Relaxed structures from a DFT study of Ni on Y's site in Y2O3 (Ia-3)

They can include metastable forms and reference structures, such as a clean host or a free molecule. Learned potentials proposed many of the starting structures, and made any amorphous part.

A periodic cell (NiO48Y31, net moment 3 μB), relaxed in HSE06 with forces of up to 0.10 eV/Å left:
80
Lattice="0 0 -10.6087 0 10.6087 0 10.6087 0 0" pbc="T T T"
Y 8.003 2.248 -10.583
Y 2.628 2.977 -10.579
O 9.244 9.322 -9.723
O 3.838 1.39 -9.566
O 6.811 3.918 -9.566
O 1.487 6.719 -9.578
O 9.653 1.432 -9.262
O 1.044 3.845 -9.22
O 6.359 6.816 -9.244
O 4.216 9.132 -9.233
O 1.309 9.708 -9.24
O 6.708 1.034 -9.12
O 3.918 4.255 -9.118
O 9.231 6.402 -9.131
Y 0.022 8.013 -8.374
Y 5.322 2.657 -8.307
Y 2.977 0.028 -7.98
Y 2.3 5.325 -7.955
Y 7.617 5.318 -7.967
Y 8.365 10.606 -8.008
Y 0.019 2.638 -7.627
Y 5.292 7.969 -7.622
O 1.386 1.047 -6.767
O 9.236 4.256 -6.81
O 3.922 6.357 -6.793
O 6.693 9.568 -6.818
O 4.254 1.496 -6.688
O 6.355 3.822 -6.689
O 1.04 6.82 -6.701
O 9.572 9.124 -6.731
O 9.126 1.377 -6.379
O 6.786 6.688 -6.363
O 3.797 9.24 -6.362
O 1.499 3.928 -6.347
Y -0.001 -0.001 -5.307
Y 5.304 0 -5.307
Y 2.654 2.3 -5.283
Y 7.962 2.991 -5.316
Y -0.001 5.304 -5.306
Y 5.304 5.305 -5.306
Y 2.644 7.616 -5.3
Y 7.952 8.307 -5.33
O 6.81 1.368 -4.251
O 3.82 3.92 -4.252
O 9.107 6.679 -4.268
O 1.481 9.231 -4.236
O 1.034 1.483 -3.882
O 9.565 3.787 -3.913
O 4.25 6.786 -3.924
O 6.352 9.113 -3.926
O 3.913 1.04 -3.796
O 6.685 4.25 -3.821
O 1.37 6.352 -3.803
O 9.221 9.562 -3.847
Y 5.314 2.639 -2.992
Y 10.587 7.97 -2.987
Y 8.306 5.284 -2.659
Y 2.24 0.002 -2.604
Y 2.99 5.289 -2.647
Y 7.629 10.578 -2.633
Y 5.285 7.951 -2.307
Y 10.585 2.595 -2.24
O 1.375 4.207 -1.482
O 6.687 6.352 -1.495
O 3.899 9.575 -1.494
O 9.296 0.902 -1.374
O 6.39 1.477 -1.381
O 4.248 3.793 -1.369
O 9.563 6.762 -1.394
O 0.959 9.172 -1.355
O 9.119 3.889 -1.036
O 3.795 6.69 -1.048
O 6.767 9.219 -1.047
O 1.36 1.286 -0.888
Y 5.303 0 -0.003
Ni 10.606 0.003 0.001
Y 5.303 5.305 -0.002
Y 10.607 5.304 -0.002
Y 7.978 7.631 -0.036
Y 2.602 8.36 -0.03

A periodic cell (NiO48Y31, charge +3), relaxed in DD-RSH-CAM with forces of up to 0.39 eV/Å left:
80
Lattice="0 0 -10.6087 0 10.6087 0 10.6087 0 0" pbc="T T T"
Ni 10.403 0.205 -10.592
Y 7.939 2.29 -10.599
Y 2.858 8.182 -10.584
Y 2.627 3.004 -10.547
O 9.238 9.497 -9.773
O 1.153 9.749 -9.812
O 3.848 1.396 -9.563
O 6.814 3.922 -9.558
O 1.497 6.764 -9.552
O 9.735 1.386 -9.392
O 6.349 6.819 -9.257
O 1.039 3.882 -9.22
O 4.19 9.135 -9.185
O 6.719 1.065 -9.129
O 3.913 4.264 -9.14
O 9.221 6.462 -9.149
Y 10.577 7.935 -8.369
Y 5.332 2.695 -8.308
Y 8.331 0.002 -7.982
Y 7.613 5.327 -7.962
Y 3.126 0.105 -7.886
Y 2.312 5.327 -7.942
Y 0.062 2.651 -7.632
Y 5.308 7.94 -7.589
O 1.409 0.966 -6.816
O 9.248 4.235 -6.848
O 3.906 6.371 -6.767
O 9.592 9.134 -6.764
O 6.704 9.567 -6.809
O 4.279 1.483 -6.677
O 6.37 3.836 -6.703
O 1.031 6.825 -6.717
O 9.171 1.375 -6.424
O 1.491 3.88 -6.373
O 6.785 6.694 -6.366
O 3.809 9.249 -6.324
Y 7.951 8.311 -5.359
Y 0.002 0 -5.296
Y 2.664 2.304 -5.274
Y 7.965 2.985 -5.335
Y 0.002 5.263 -5.346
Y 5.308 5.293 -5.312
Y 2.66 7.606 -5.273
Y 5.334 10.596 -5.276
O 3.832 3.89 -4.261
O 9.127 6.672 -4.296
O 6.822 1.356 -4.246
O 1.48 9.215 -4.008
O 1.057 1.479 -3.869
O 9.556 3.789 -3.933
O 4.24 6.758 -3.921
O 6.375 9.112 -3.924
O 9.228 9.542 -3.853
O 3.903 1.033 -3.764
O 6.694 4.242 -3.836
O 1.363 6.318 -3.839
Y 10.503 7.836 -3.107
Y 5.337 2.65 -2.997
Y 3 5.245 -2.674
Y 8.291 5.263 -2.68
Y 2.311 0.078 -2.606
Y 7.61 10.546 -2.649
Y 10.572 2.645 -2.257
Y 5.306 7.927 -2.346
O 1.371 4.193 -1.48
O 6.719 6.366 -1.5
O 3.846 9.524 -1.461
O 6.411 1.468 -1.385
O 4.238 3.77 -1.378
O 9.591 6.798 -1.412
O 9.282 0.842 -1.258
O 9.116 3.893 -1.054
O 3.853 6.641 -1.069
O 6.729 9.216 -1.063
O 1.144 1.302 -0.812
O 0.888 9.369 -0.572
Y 7.942 7.646 -0.07
Y 5.32 0.023 -0.008
Y 0.001 5.306 -0.018
Y 5.342 5.267 -0.022

A periodic cell (NiO48Y31, charge +3), relaxed in DD-RSH-CAM with forces of up to 0.27 eV/Å left:
80
Lattice="0 0 -10.6087 0 10.6087 0 10.6087 0 0" pbc="T T T"
Y 2.638 2.985 -10.596
Ni 10.558 0.38 -10.504
Y 7.929 2.38 -10.528
Y 2.867 8.181 -10.538
O 8.966 9.41 -9.726
O 3.839 1.378 -9.585
O 6.801 3.928 -9.554
O 1.532 6.685 -9.519
O 1.212 9.592 -9.517
O 9.541 1.536 -9.252
O 6.321 6.775 -9.252
O 1.051 3.838 -9.233
O 4.261 9.146 -9.191
O 6.678 1.073 -9.117
O 3.923 4.245 -9.135
O 9.229 6.458 -9.143
Y 5.298 2.676 -8.298
Y 0.043 7.853 -8.291
Y 3.07 0.072 -7.944
Y 8.274 0.104 -7.885
Y 2.341 5.276 -7.943
Y 7.604 5.32 -7.948
Y 0.018 2.651 -7.631
Y 5.301 7.942 -7.593
O 1.387 0.974 -6.834
O 9.231 4.25 -6.832
O 3.911 6.364 -6.765
O 9.574 9.15 -6.815
O 6.68 9.578 -6.791
O 4.246 1.468 -6.708
O 6.36 3.829 -6.702
O 1.036 6.81 -6.699
O 1.495 3.896 -6.363
O 6.786 6.693 -6.371
O 3.776 9.238 -6.352
O 9.159 1.385 -6.326
Y 7.944 8.305 -5.376
Y 0.023 0.005 -5.292
Y 2.665 2.311 -5.31
Y 7.956 2.999 -5.319
Y 0.004 5.261 -5.348
Y 5.305 5.293 -5.314
Y 2.659 7.609 -5.27
Y 5.284 10.594 -5.308
O 6.774 1.353 -4.288
O 3.842 3.893 -4.269
O 9.121 6.676 -4.304
O 6.338 9.094 -3.953
O 1.47 9.211 -4.001
O 1.073 1.497 -3.934
O 9.566 3.826 -3.948
O 4.242 6.769 -3.929
O 9.213 9.532 -3.866
O 3.918 1.043 -3.785
O 6.696 4.237 -3.837
O 1.362 6.318 -3.846
Y 10.498 7.831 -3.111
Y 5.338 2.651 -3.006
Y 3.017 5.266 -2.684
Y 8.295 5.255 -2.683
Y 7.547 10.524 -2.743
Y 2.352 0.107 -2.613
Y 0.067 2.748 -2.343
Y 5.294 7.919 -2.341
O 9.296 0.957 -1.553
O 1.397 4.279 -1.486
O 6.691 6.317 -1.512
O 3.875 9.511 -1.464
O 6.502 1.461 -1.395
O 4.255 3.765 -1.389
O 9.579 6.774 -1.42
O 9.149 3.88 -1.068
O 3.853 6.636 -1.073
O 6.777 9.197 -1.066
O 1.35 1.394 -1.032
O 0.982 9.28 -0.337
Y 7.888 7.532 -0.077
Y 5.341 0.014 -0.003
Y 0.029 5.301 -0.009
Y 5.303 5.254 -0.02

A periodic cell (NiO48Y31, charge +1), relaxed in DD-RSH-CAM:
80
Lattice="0 0 -10.6087 0 10.6087 0 10.6087 0 0" pbc="T T T"
Y 8.013 2.218 -10.586
Y 2.633 2.984 -10.55
O 9.337 9.364 -9.816
O 3.865 1.397 -9.568
O 6.822 3.905 -9.563
O 1.48 6.753 -9.578
O 9.811 1.271 -9.367
O 1.243 9.812 -9.34
O 1.042 3.866 -9.214
O 6.36 6.816 -9.249
O 4.166 9.141 -9.233
O 6.752 1.032 -9.13
O 3.914 4.253 -9.123
O 9.229 6.439 -9.145
Y 0.024 8.014 -8.393
Y 5.336 2.664 -8.31
Y 2.983 0.061 -7.977
Y 7.617 5.327 -7.968
Y 8.39 10.581 -8.017
Y 2.3 5.337 -7.947
Y 0.06 2.634 -7.627
Y 5.282 7.966 -7.621
O 9.245 4.245 -6.82
O 3.911 6.367 -6.779
O 9.576 9.128 -6.754
O 6.702 9.562 -6.825
O 1.396 1.043 -6.745
O 4.252 1.488 -6.696
O 6.366 3.832 -6.698
O 1.047 6.824 -6.706
O 9.14 1.378 -6.444
O 1.487 3.915 -6.358
O 6.774 6.695 -6.369
O 3.789 9.245 -6.366
Y 10.606 0.001 -5.305
Y 2.663 2.301 -5.275
Y 7.965 2.99 -5.328
Y 5.302 5.303 -5.307
Y 10.607 5.306 -5.308
Y 2.642 7.617 -5.284
Y 7.944 8.306 -5.341
Y 5.302 10.607 -5.307
O 9.118 6.693 -4.254
O 6.815 1.362 -4.25
O 3.831 3.912 -4.244
O 1.465 9.231 -4.172
O 1.032 1.481 -3.858
O 9.561 3.787 -3.909
O 4.241 6.775 -3.916
O 6.356 9.12 -3.917
O 9.21 9.563 -3.867
O 3.905 1.048 -3.788
O 6.695 4.242 -3.836
O 1.362 6.361 -3.794
Y 5.327 2.644 -2.993
Y 10.548 7.973 -2.987
Y 8.305 5.27 -2.666
Y 2.217 0.025 -2.596
Y 2.99 5.283 -2.644
Y 7.624 10.55 -2.638
Y 5.269 7.944 -2.305
Y 10.579 2.593 -2.221
O 1.377 4.167 -1.47
O 6.692 6.357 -1.492
O 3.856 9.577 -1.483
O 6.438 1.465 -1.38
O 4.244 3.789 -1.366
O 9.563 6.743 -1.4
O 9.363 0.795 -1.273
O 0.795 9.338 -1.247
O 9.127 3.857 -1.034
O 3.785 6.703 -1.049
O 6.742 9.211 -1.048
O 1.269 1.244 -0.799
Y 7.972 7.624 -0.062
Ni -0.001 0.001 -0.001
Y 0 5.305 -0.003
Y 5.304 5.302 -0.004
Y 2.592 8.391 -0.03
Y 5.304 10.607 -0.001

A periodic cell (NiO48Y31, charge +1), relaxed in DD-RSH-CAM with forces of up to 0.20 eV/Å left:
80
Lattice="0 0 -10.6087 0 10.6087 0 10.6087 0 0" pbc="T T T"
Y 2.626 2.971 -10.607
O 6.786 3.921 -9.584
O 1.463 6.705 -9.555
O 9.275 9.345 -9.599
O 3.867 1.397 -9.542
O 9.836 1.465 -9.444
O 6.777 1.047 -9.153
O 1.013 3.802 -9.211
O 6.354 6.82 -9.233
O 4.16 9.128 -9.216
O 3.913 4.262 -9.118
O 9.201 6.374 -9.133
O 1.454 9.489 -8.98
Y 5.337 2.678 -8.32
Y 10.55 7.891 -8.291
Y 2.305 5.319 -7.953
Y 7.598 5.312 -7.965
Y 3.094 0.082 -7.882
Y 8.274 10.521 -7.925
Y 5.277 7.944 -7.609
Y 0.069 2.698 -7.531
O 1.415 1.048 -6.775
O 9.236 4.268 -6.785
O 3.906 6.36 -6.784
O 6.688 9.551 -6.809
O 4.297 1.504 -6.665
O 6.363 3.834 -6.698
O 1.036 6.783 -6.679
O 9.531 9.09 -6.688
O 9.132 1.371 -6.477
O 6.771 6.686 -6.36
O 1.489 3.918 -6.337
O 3.835 9.241 -6.328
Y 2.664 2.301 -5.262
Y 7.953 3.001 -5.317
Y 5.298 5.307 -5.301
Y 10.604 5.317 -5.274
Y 2.643 7.612 -5.285
Y 7.943 8.276 -5.288
Y 0.005 10.589 -5.305
Y 5.312 10.604 -5.267
O 6.804 1.377 -4.261
O 3.817 3.92 -4.25
O 9.116 6.685 -4.241
O 1.464 9.229 -4.243
O 1.029 1.475 -3.928
O 9.55 3.813 -3.926
O 4.249 6.782 -3.918
O 6.349 9.111 -3.92
O 3.916 1.048 -3.804
O 6.684 4.251 -3.832
O 1.375 6.367 -3.798
O 9.218 9.562 -3.842
Y 5.295 2.658 -3.003
Y 10.59 7.977 -2.978
Y 8.297 5.295 -2.652
Y 7.612 10.595 -2.657
Y 2.259 0.015 -2.617
Y 2.989 5.292 -2.648
Y 10.597 2.624 -2.287
Y 5.3 7.948 -2.308
O 9.19 1.042 -1.515
O 1.373 4.248 -1.465
O 6.691 6.368 -1.477
O 3.907 9.555 -1.484
O 6.324 1.477 -1.389
O 4.247 3.816 -1.376
O 9.554 6.775 -1.38
O 0.993 9.165 -1.338
O 3.802 6.691 -1.054
O 1.426 1.362 -1.031
O 9.116 3.906 -1.041
O 6.775 9.231 -1.034
Ni 10.517 0.017 -0.281
Y 7.903 2.293 -0.092
Y 2.63 8.29 -0.077
Y 5.297 5.312 0
Y 10.598 5.298 -0.009
Y 7.977 7.642 -0.028
Y 5.286 10.595 -0.007

A periodic cell (NiO48Y31, net moment 1 μB), relaxed in DD-RSH-CAM with forces of up to 0.13 eV/Å left:
80
Lattice="0 0 -10.6087 0 10.6087 0 10.6087 0 0" pbc="T T T"
Y 2.627 2.977 -10.593
Y 0.002 5.316 -10.594
Y 5.312 10.602 -10.603
Y 7.981 2.311 -10.532
Ni 0.139 10.541 -10.437
O 3.84 1.388 -9.574
O 6.804 3.909 -9.559
O 1.483 6.697 -9.565
O 9.166 9.228 -9.597
O 9.62 1.432 -9.283
O 1.049 3.836 -9.221
O 6.354 6.79 -9.234
O 4.263 9.14 -9.232
O 6.702 1.054 -9.124
O 3.921 4.251 -9.122
O 9.223 6.353 -9.133
O 1.393 9.586 -9.118
Y 5.302 2.653 -8.3
Y 0.006 7.99 -8.344
Y 2.99 0.01 -7.973
Y 2.297 5.309 -7.951
Y 7.611 5.312 -7.96
Y 8.356 10.586 -8.009
Y 0.014 2.63 -7.63
Y 5.301 7.961 -7.617
O 1.386 1.046 -6.77
O 9.226 4.246 -6.804
O 3.918 6.358 -6.785
O 6.691 9.558 -6.81
O 4.248 1.49 -6.693
O 6.353 3.824 -6.692
O 1.048 6.799 -6.693
O 9.571 9.125 -6.691
O 9.135 1.381 -6.378
O 1.484 3.92 -6.35
O 6.785 6.685 -6.36
O 3.801 9.226 -6.367
Y 10.603 0.005 -5.3
Y 2.651 2.298 -5.295
Y 7.962 2.993 -5.324
Y 5.299 5.304 -5.309
Y 10.605 5.317 -5.319
Y 2.637 7.613 -5.296
Y 7.956 8.299 -5.336
Y 5.275 10.607 -5.334
O 6.768 1.362 -4.285
O 9.113 6.692 -4.258
O 3.827 3.916 -4.25
O 1.462 9.23 -4.229
O 1.044 1.499 -3.907
O 9.568 3.831 -3.931
O 4.249 6.782 -3.921
O 6.318 9.101 -3.947
O 3.912 1.043 -3.803
O 6.693 4.243 -3.834
O 1.374 6.355 -3.811
O 9.195 9.562 -3.82
Y 5.311 2.648 -3.004
Y 10.594 7.974 -2.968
Y 3.01 5.311 -2.652
Y 8.301 5.298 -2.658
Y 7.515 10.529 -2.729
Y 2.236 0.013 -2.59
Y 0.072 2.727 -2.31
Y 5.27 7.938 -2.29
O 9.191 1.097 -1.636
O 1.403 4.278 -1.476
O 6.678 6.345 -1.491
O 3.905 9.579 -1.475
O 6.458 1.479 -1.398
O 4.257 3.797 -1.377
O 9.551 6.76 -1.387
O 0.995 9.159 -1.336
O 9.141 3.881 -1.056
O 6.761 9.211 -1.073
O 1.376 1.374 -0.995
O 3.812 6.69 -1.039
Y 5.3 5.303 -0.001
Y 7.978 7.625 -0.007
Y 2.613 8.345 -0.004

A periodic cell (NiO48Y31, charge -1, net moment 2 μB), relaxed in DD-RSH-CAM with forces of up to 0.11 eV/Å left:
80
Lattice="0 0 -10.6087 0 10.6087 0 10.6087 0 0" pbc="T T T"
Ni 0.001 0.018 -10.596
Y 8.009 2.25 -10.603
Y 2.629 2.98 -10.606
O 3.836 1.39 -9.559
O 6.795 3.918 -9.563
O 1.476 6.702 -9.575
O 9.139 9.232 -9.596
O 9.592 1.472 -9.228
O 1.05 3.838 -9.221
O 6.354 6.796 -9.231
O 4.252 9.138 -9.226
O 1.372 9.606 -9.153
O 6.699 1.037 -9.132
O 3.922 4.259 -9.12
O 9.223 6.358 -9.139
Y 0.007 8.014 -8.364
Y 5.316 2.652 -8.317
Y 2.979 0.004 -7.982
Y 2.292 5.319 -7.961
Y 7.609 5.307 -7.97
Y 8.358 10.602 -8.012
Y 0.002 2.631 -7.627
Y 5.299 7.967 -7.613
O 1.389 1.052 -6.773
O 9.227 4.255 -6.797
O 3.921 6.354 -6.788
O 6.691 9.56 -6.799
O 4.258 1.491 -6.688
O 6.354 3.824 -6.69
O 1.046 6.796 -6.695
O 9.57 9.13 -6.704
O 9.135 1.385 -6.356
O 1.491 3.924 -6.351
O 6.784 6.688 -6.359
O 3.813 9.228 -6.357
Y 5.303 0 -5.307
Y 2.65 2.293 -5.293
Y 7.966 2.998 -5.308
Y 5.304 5.305 -5.306
Y 10.607 5.303 -5.307
Y 2.639 7.61 -5.308
Y 7.956 8.313 -5.319
Y 0 10.607 -5.308
O 6.794 1.38 -4.257
O 3.822 3.921 -4.256
O 9.116 6.681 -4.265
O 1.472 9.224 -4.261
O 1.036 1.476 -3.908
O 9.559 3.81 -3.918
O 4.25 6.785 -3.925
O 6.347 9.117 -3.927
O 3.916 1.047 -3.816
O 6.685 4.252 -3.825
O 1.38 6.352 -3.818
O 9.218 9.558 -3.841
Y 5.305 2.639 -3.001
Y 10.605 7.976 -2.987
Y 8.313 5.291 -2.654
Y 2.247 0.004 -2.599
Y 2.998 5.3 -2.645
Y 7.627 10.603 -2.631
Y 10.599 2.595 -2.25
Y 5.292 7.956 -2.298
O 9.228 1.013 -1.466
O 1.383 4.249 -1.474
O 6.683 6.347 -1.493
O 3.911 9.572 -1.481
O 6.355 1.473 -1.387
O 4.253 3.813 -1.383
O 9.557 6.769 -1.393
O 1.031 9.122 -1.397
O 3.811 6.691 -1.052
O 6.769 9.219 -1.053
O 1.457 1.37 -1.005
O 9.129 3.908 -1.04
Y 5.303 0.001 -0.004
Y 5.302 5.305 -0.002
Y 10.607 5.304 -0.002
Y 7.978 7.628 -0.009
Y 2.597 8.358 -0.012

A periodic cell (NiO48Y31, charge -2, net moment 1 μB), relaxed in DD-RSH-CAM:
80
Lattice="0 0 -10.6087 0 10.6087 0 10.6087 0 0" pbc="T T T"
Y 2.602 2.968 -10.552
Y 7.943 7.601 -10.602
Ni 0.577 0.568 -10.062
O 3.906 1.396 -9.591
O 6.786 3.904 -9.582
O 1.468 6.712 -9.565
O 8.892 9.059 -9.357
O 9.56 1.473 -9.23
O 1.02 3.907 -9.217
O 6.317 6.757 -9.231
O 4.255 9.145 -9.218
O 6.712 1.044 -9.135
O 3.909 4.25 -9.116
O 9.214 6.294 -9.147
O 1.358 9.562 -9.108
Y 5.326 2.642 -8.332
Y 10.555 8.004 -8.349
Y 2.962 0.057 -8.007
Y 2.28 5.329 -7.97
Y 7.605 5.284 -7.98
Y 8.314 10.591 -7.986
Y 0.055 2.599 -7.645
Y 5.295 7.97 -7.619
O 9.223 4.244 -6.804
O 3.917 6.353 -6.793
O 6.671 9.56 -6.781
O 1.396 1.025 -6.704
O 4.251 1.497 -6.7
O 6.352 3.816 -6.693
O 1.03 6.785 -6.703
O 9.572 9.123 -6.648
O 1.496 3.913 -6.361
O 6.783 6.68 -6.366
O 3.805 9.224 -6.368
O 9.144 1.394 -6.347
Y 10.593 0 -5.288
Y 2.642 2.284 -5.286
Y 7.968 2.991 -5.314
Y 5.301 5.302 -5.311
Y 10.599 5.293 -5.33
Y 2.633 7.608 -5.326
Y 7.951 8.306 -5.309
Y 5.278 10.597 -5.318
O 6.758 1.379 -4.289
O 3.818 3.919 -4.257
O 9.105 6.663 -4.288
O 1.463 9.219 -4.312
O 1.046 1.473 -3.904
O 9.56 3.829 -3.938
O 1.38 6.323 -3.852
O 4.246 6.782 -3.931
O 6.322 9.107 -3.946
O 3.908 1.034 -3.825
O 6.681 4.248 -3.83
O 9.207 9.536 -3.819
Y 5.29 2.637 -3.003
Y 0.01 7.946 -3.004
Y 7.606 0.01 -2.664
Y 8.305 5.299 -2.656
Y 2.993 5.3 -2.642
Y 2.264 10.558 -2.613
Y 10.591 2.629 -2.306
Y 5.297 7.954 -2.306
O 9.075 1.245 -1.703
O 1.393 4.262 -1.467
O 6.66 6.321 -1.508
O 1.242 8.913 -1.534
O 3.96 9.576 -1.482
O 6.3 1.465 -1.393
O 4.243 3.809 -1.389
O 9.536 6.792 -1.405
O 1.496 1.382 -1.072
O 6.788 9.206 -1.075
O 9.125 3.958 -1.034
O 3.825 6.677 -1.047
Y 8.005 2.254 -0.048
Y 5.291 5.278 -0.013
Y 10.605 5.324 -0.018
Y 2.62 8.31 -0.014
Y 5.326 10.596 -0.002

A periodic cell (NiO48Y31, charge -3), relaxed in DD-RSH-CAM:
80
Lattice="0 0 -10.6087 0 10.6087 0 10.6087 0 0" pbc="T T T"
Y 2.604 2.949 -10.605
O 3.88 1.4 -9.571
O 6.786 3.913 -9.588
O 1.466 6.703 -9.567
Ni 0.239 0.313 -9.349
O 9.478 1.576 -9.255
O 8.824 9.026 -9.321
O 1.039 3.878 -9.218
O 6.313 6.756 -9.232
O 4.27 9.147 -9.222
O 6.693 1.047 -9.145
O 3.928 4.267 -9.115
O 9.208 6.281 -9.147
O 1.398 9.493 -9.073
Y 5.32 2.644 -8.34
Y 10.533 7.99 -8.327
Y 2.946 0.064 -8.002
Y 2.283 5.316 -7.984
Y 7.603 5.278 -7.981
Y 8.307 10.605 -7.984
Y 0.072 2.567 -7.648
Y 5.301 7.978 -7.623
O 9.215 4.247 -6.802
O 3.923 6.351 -6.803
O 6.672 9.559 -6.778
O 4.274 1.507 -6.703
O 6.356 3.815 -6.694
O 1.029 6.775 -6.715
O 1.463 1.041 -6.635
O 9.547 9.08 -6.627
O 1.504 3.919 -6.365
O 6.781 6.678 -6.366
O 3.809 9.221 -6.372
O 9.145 1.39 -6.337
Y 2.646 2.289 -5.273
Y 7.984 2.998 -5.304
Y 5.303 5.301 -5.313
Y 10.601 5.285 -5.342
Y 2.631 7.6 -5.342
Y 7.945 8.301 -5.303
Y 5.282 10.604 -5.335
Y 10.601 10.597 -5.307
O 1.452 9.197 -4.361
O 6.756 1.385 -4.302
O 9.104 6.656 -4.293
O 3.824 3.938 -4.249
O 1.011 1.462 -3.96
O 3.925 1.031 -3.856
O 9.578 3.838 -3.943
O 1.387 6.314 -3.874
O 4.253 6.794 -3.937
O 6.313 9.111 -3.947
O 6.686 4.249 -3.829
O 9.203 9.531 -3.814
Y 5.278 2.636 -3.009
Y 0.018 7.942 -3.026
Y 7.599 0.017 -2.678
Y 8.322 5.292 -2.66
Y 2.997 5.322 -2.635
Y 2.292 10.569 -2.64
Y 0.039 2.609 -2.31
Y 5.299 7.962 -2.301
O 9.044 1.297 -1.782
O 1.29 8.869 -1.597
O 1.389 4.343 -1.466
O 6.663 6.322 -1.516
O 3.976 9.576 -1.485
O 6.273 1.461 -1.405
O 1.758 1.561 -1.356
O 4.26 3.833 -1.394
O 9.538 6.798 -1.408
O 6.794 9.21 -1.074
O 9.135 3.974 -1.041
O 3.836 6.689 -1.043
Y 8.002 2.278 -0.084
Y 0.003 5.32 -0.014
Y 5.288 5.282 -0.012
Y 7.934 7.586 -0.001
Y 2.604 8.328 -0.022
Y 5.314 10.602 -0.001

A periodic cell (NiO48Y31, charge -3), relaxed in DD-RSH-CAM:
80
Lattice="0 0 -10.6087 0 10.6087 0 10.6087 0 0" pbc="T T T"
Y 2.576 2.924 -10.564
Y 7.96 7.624 -10.601
O 3.915 1.4 -9.599
O 6.776 3.917 -9.586
O 1.475 6.683 -9.575
Ni 0.269 0.317 -9.485
O 8.958 9.121 -9.392
O 9.408 1.624 -9.189
O 1.004 3.913 -9.215
O 6.332 6.774 -9.231
O 4.286 9.15 -9.226
O 6.679 1.037 -9.146
O 3.918 4.26 -9.111
O 9.203 6.315 -9.14
O 1.451 9.412 -9.021
Y 5.32 2.642 -8.341
Y 10.561 7.978 -8.321
Y 8.298 0.009 -7.988
Y 2.947 0.075 -8.026
Y 2.279 5.312 -7.984
Y 7.605 5.28 -7.978
Y 0.072 2.581 -7.659
Y 5.29 7.974 -7.622
O 9.215 4.257 -6.795
O 3.92 6.346 -6.797
O 6.673 9.558 -6.792
O 1.416 1.003 -6.668
O 4.255 1.502 -6.709
O 6.353 3.814 -6.69
O 1.032 6.769 -6.703
O 9.546 9.1 -6.644
O 1.499 3.907 -6.363
O 6.777 6.677 -6.365
O 3.82 9.216 -6.361
O 9.138 1.383 -6.335
Y 2.631 2.273 -5.289
Y 7.98 2.993 -5.31
Y 5.298 5.296 -5.311
Y 10.6 5.281 -5.333
Y 2.635 7.603 -5.335
Y 7.949 8.299 -5.309
Y 5.279 10.602 -5.336
Y 10.595 10.595 -5.295
O 6.753 1.385 -4.3
O 3.813 3.922 -4.258
O 9.105 6.658 -4.292
O 1.453 9.195 -4.345
O 1.01 1.467 -3.96
O 6.321 9.108 -3.955
O 3.915 1.024 -3.86
O 9.571 3.835 -3.937
O 1.387 6.316 -3.865
O 4.254 6.785 -3.933
O 6.681 4.246 -3.827
O 9.199 9.525 -3.815
Y 5.267 2.633 -3.006
Y 0.019 7.943 -3.017
Y 7.604 0.022 -2.677
Y 8.312 5.3 -2.655
Y 2.994 5.304 -2.629
Y 2.29 10.566 -2.631
Y 0.033 2.612 -2.306
Y 5.307 7.958 -2.307
O 9.056 1.285 -1.756
O 1.284 8.874 -1.573
O 1.381 4.333 -1.461
O 6.673 6.335 -1.503
O 3.979 9.567 -1.497
O 6.281 1.463 -1.412
O 4.268 3.837 -1.396
O 9.531 6.806 -1.407
O 1.729 1.539 -1.326
O 6.806 9.213 -1.079
O 9.121 3.977 -1.043
O 3.84 6.685 -1.046
Y 7.992 2.286 -0.075
Y 5.288 5.287 -0.011
Y 10.603 5.323 -0.015
Y 2.618 8.314 -0.011
Y 5.317 10.601 -0.013

A periodic cell (NiO48Y31, charge +3, net moment 2 μB), relaxed in DD-RSH-CAM with forces of up to 0.21 eV/Å left:
80
Lattice="0 0 -10.6087 0 10.6087 0 10.6087 0 0" pbc="T T T"
Y 2.598 2.943 -10.588
O 3.846 1.372 -9.554
O 1.476 6.705 -9.565
O 9.275 9.354 -9.605
O 6.789 3.933 -9.499
O 9.84 1.472 -9.427
O 6.371 6.834 -9.251
O 6.762 1.036 -9.161
O 1 3.806 -9.209
O 4.148 9.111 -9.215
O 3.907 4.256 -9.131
O 9.214 6.39 -9.146
O 1.456 9.508 -8.998
Y 5.283 2.61 -8.432
Y 10.558 7.924 -8.311
Y 7.678 5.392 -8.051
Y 2.3 5.306 -7.963
Y 3.083 0.078 -7.877
Y 8.263 10.506 -7.918
Y 5.267 7.94 -7.623
Y 0.057 2.683 -7.54
O 1.428 1.065 -6.769
O 9.148 4.243 -6.767
O 6.682 9.511 -6.796
O 4.333 1.554 -6.676
O 3.898 6.359 -6.748
O 1.004 6.786 -6.706
O 9.53 9.081 -6.693
O 6.278 3.634 -6.613
O 9.14 1.358 -6.455
O 6.766 6.588 -6.376
O 1.463 3.93 -6.34
O 3.825 9.255 -6.337
Y 2.528 7.678 -5.389
Y 2.655 2.325 -5.268
Y 5.295 5.301 -5.3
Y 10.6 5.317 -5.277
Y 7.956 8.254 -5.285
Y 0 10.591 -5.308
Y 5.313 10.604 -5.263
Y 8.063 2.937 -5.213
O 1.45 9.242 -4.255
O 6.816 1.361 -4.242
O 3.815 4.012 -4.231
O 9.141 6.678 -4.234
O 4.335 6.992 -4.003
O 1.03 1.487 -3.93
O 9.586 3.81 -3.9
O 6.69 4.247 -3.863
O 6.315 9.056 -3.923
O 3.92 1.081 -3.818
O 1.456 6.384 -3.829
O 9.2 9.547 -3.849
Y 5.298 2.655 -2.987
Y 10.599 7.988 -2.975
Y 2.267 0.028 -2.625
Y 2.893 5.209 -2.56
Y 8.306 5.306 -2.639
Y 7.631 10.597 -2.649
Y 10.59 2.592 -2.269
Y 5.362 8.023 -2.201
O 9.186 1.038 -1.51
O 1.361 4.229 -1.451
O 6.703 6.373 -1.463
O 3.917 9.569 -1.469
O 6.327 1.49 -1.379
O 4.227 3.803 -1.359
O 9.567 6.773 -1.383
O 0.997 9.176 -1.345
O 3.804 6.687 -1.153
O 1.43 1.357 -1.031
O 9.105 3.907 -1.026
O 6.79 9.249 -1.023
Ni 10.546 0.009 -0.277
Y 7.921 2.28 -0.081
Y 2.619 8.293 -0.091
Y 5.299 5.313 -0.005
Y 10.597 5.294 -0.008
Y 8.01 7.672 -0.037
Y 5.287 10.598 -0.004
